Computed values

| Formula | Symmetry | System | Method | Remark | Result | experiment |
|---|---|---|---|---|---|---|
| ZrGeSiO6 | P2 | - | PET-OMat-S (machine-learned potential) | - | cell volume per atom 19 A^3/atom | - |
| corundum-type In2O3 | R-3c | -2.4% biaxial strain parallel to (0001), zero out-of-plane strain | DFT (PBEsol) | without LO-TO splitting | highest phonon wavenumber at q = 0 (without LO–TO splitting) 641 cm-1 | In2O3 (R-3c): highest zone-centre phonon 590 cm⁻¹ (the highest Raman-active mode, of Eg symmetry, at room temperature, by Raman scattering, on a powder) |
| Zr2Mo2Te3Se5 | - | sheet | PW91 | - | calculated bandgap energy 0.0 eV | - |
| ordered Ta0.75Nb0.25C | C2/m | - | PET-OMat-S (machine-learned potential) | - | bulk modulus B_0 309 GPa | - |
| Zn4SnSiO8 | F-43m | strained +1.2% in shear between [110] and [001] | DFT (r2SCAN) | - | mean nearest-neighbour (NN) spacing 1.876 Å; shortest O nearest-neighbour distance 1.678 Å; first-shell O bond distance (max.) 2.041 Å | - |
| ScAlO3 | R-3 | - | DFT-LDA | doubtful | harmonic mean of the directional hole effective masses 1.951 m₀ | - |
| Ti3PtSi4 | Pm | -0.8% biaxial strain in the (001) plane | MACE-MPA-0 (machine-learned potential) | - | strain energy 0.977 meV per atom; mean in-plane stress (negative in compression) -1.206 GPa | - |
| Pt2AgCu3 | Pm | - | MACE-MPA-0 (machine-learned potential) | without LO-TO splitting | highest phonon wavenumber at q = 0 (without LO–TO splitting) 213 cm-1 | - |
| NaS | Pm-3m | - | SevenNet-l3i5 (machine-learned potential) | - | cell volume per atom 20 A^3/atom | NaS (R-3m): volume 26.23 Å³/atom (diffraction) |
| CeNiSi2 | Cmcm | -3% biaxial strain parallel to (001), zero out-of-plane strain | DFT (r2SCAN) | - | DOS near E_F (about ±0.2 eV) 0.770 states/eV per atom | - |
| wurtzite-derived MgGeN2 | - | uniaxial strain ε = +2% along [010] | DFT (PBEsol) | - | harmonic mean of the directional hole effective masses 0.553 m₀; strain energy 2.571 meV per atom; applied uniaxial stress (σ > 0 for tension) 3.573 GPa | - |
| antifluorite Mg2C | - | -3.6% strain along the [001] axis, no transverse cell relaxation | DFT (PBEsol) | - | harmonic mean of the directional hole effective masses 0.375 m₀; strain energy 16.32 meV per atom; applied uniaxial stress (σ > 0 for tension) -11.17 GPa | - |
| fluorite-type CoSi2 | - | - | PET-OMat-S (machine-learned potential) | without LO-TO splitting | highest phonon wavenumber at q = 0 (without LO–TO splitting) 342 cm-1 | - |
| Ca3Mn2O7 | Cmcm | - | MACE-MPA-0+D3(BJ) (machine-learned potential) | - | cell volume per atom 11 A^3/atom | volume 11.21 Å³/atom (diffraction) |
| MnS | Cmc21 | - | DFT (r2SCAN) | - | bulk modulus B_0 60 GPa | MnS (alabandite, Fm-3m): bulk modulus 72 GPa (powder, isothermal, static compression) |
| PbAl2TiO6 | I-42m | - | LAK | doubtful | harmonic mean of the directional hole effective masses 0.854 m₀ | - |
| ScCuTi2O6 | I-42m | - | optB88-vdW | - | calculated bandgap energy 0.8 eV | - |
| Ti3IrSi4 | Pm | - | PET-OMat-S (machine-learned potential) | - | lowest optical phonon frequency at Γ (imaginary shown as negative) 105.0 cm-1 | - |
| LaLu2AlO6 | Pmn21 | - | MACE-MPA-0 (machine-learned potential) | - | cell volume per atom 13 A^3/atom | - |
| alpha-GeTe | - | - | DFT (PBE) | - | cell volume per atom 28 A^3/atom | GeTe (Fm-3m): volume 27.27 Å³/atom (diffraction) |
| FeNbO4 | Cmmm | spin-unpolarized | WC | doubtful | DOS near E_F (about ±0.4 eV) 0.741 states/eV per atom | - |
| ZnSnO3 | Cm | - | DFT (PBE) | - | lattice parameter a 13.34 Å; b lattice parameter 3.264 Å; lattice parameter c 6.213 Å; density 5.857 g/cm3; mean nearest-neighbour (NN) spacing 1.988 Å; conventional unit cell angle β 103.3 deg | - |
| rhombohedral Sb | R-3m | -3% biaxial strain in the (10-10) plane, other dimensions held | PET-OMat-S (machine-learned potential) | - | strain energy 15.67 meV per atom; mean in-plane stress (negative in compression) -3.000 GPa | - |
| pyrite-type PdSb2 | - | -3% strain along the [110] axis, no transverse cell relaxation | DFT (PBEsol) | - | mean nearest-neighbour (NN) spacing 2.638 Å; shortest Pd nearest-neighbour distance 2.628 Å; first-shell Pd bond distance (max.) 2.662 Å | - |
| Cd2SnO4 | Fd-3m | - | MACE-MPA-0 (machine-learned potential) | - | formation energy from the elements -1.4 eV/atom | - |
| CoRhAl2 | P4/mmm | using the RuRhAl2 cell parameters | DFT (PBEsol) | - | ρ_0λ averaged over transport directions 17.46 10⁻¹⁶ Ω m²; ρλ perpendicular to the c-axis 18.11 10⁻¹⁶ Ω m²; c-axis resistivity–mean free path product 16.29 10⁻¹⁶ Ω m² | - |
| ordered ZnS0.625Se0.375 | P3m1 | - | DFT (PBEsol) | - | harmonic mean of the directional hole effective masses 0.386 m₀; Voigt–Reuss–Hill shear modulus 32.07 GPa; polycrystalline Young's modulus (Hill) 83.92 GPa; elastic constant C11 118.5 GPa; elastic constant C12 55.45 GPa | - |
| ordered CdSe0.25Te0.75 | P-4m2 | - | HSE03 | - | calculated lowest direct band-gap energy E_dir 1.278 eV | - |
| CuSnO3 | R32 | - | DFT (r2SCAN) | - | formation energy from the elements -1.3 eV/atom | - |
| LaZn3Si2 | P6/mmm | - | DFT (PBEsol) | - | formation energy from the elements -0.2 eV/atom | - |
| InAl3O6 | R3 | - | optB88-vdW | - | calculated bandgap energy 3.5 eV | - |
| PdAu4 | C2/m | -3% biaxial strain in the (010) plane | DFT (PBEsol) | doubtful: the k-mesh, or the interpolation on it, may be too coarse | DOS near E_F (about ±0.2 eV) 0.283 states/eV per atom | - |